[r²SCAN] C15 ScNi2: shear modulus = 67.3 GPa, Young's modulus = 177 GPa, Poisson ratio = 0.31, density = 6.71 g/cm³, hydrostatic bulk modulus = 156 GPa, universal anisotropy index = 0.35
[r2SCAN+rVV10] monoclinic C8H8FNO (Cc): shear modulus = 4.8 GPa, Young's modulus = 12.7 GPa, Poisson ratio = 0.34, density = 1.42 g/cm³, hydrostatic bulk modulus = 12.2 GPa, universal anisotropy index = 6.3
[r²SCAN] TbCoGa5 (P4/mmm): shear modulus = 62.5 GPa, Young's modulus = 155 GPa, Poisson ratio = 0.24, density = 7.94 g/cm³, hydrostatic bulk modulus = 97.5 GPa, universal anisotropy index = 0.07
[r2SCAN+rVV10] rock salt barium oxide: shear modulus = 38.2 GPa, Young's modulus = 98.7 GPa, Poisson ratio = 0.29, density = 6.06 g/cm³, hydrostatic bulk modulus = 79.2 GPa, universal anisotropy index = 0.13; vs experiment: shear modulus 35.4 GPa, Poisson's ratio 0.256 (rock salt, single crystal, 298 K, Hill average from single-crystal constants, ultrasonic pulse), density 5.992 g/cm³, bulk modulus 69 GPa (NaCl type)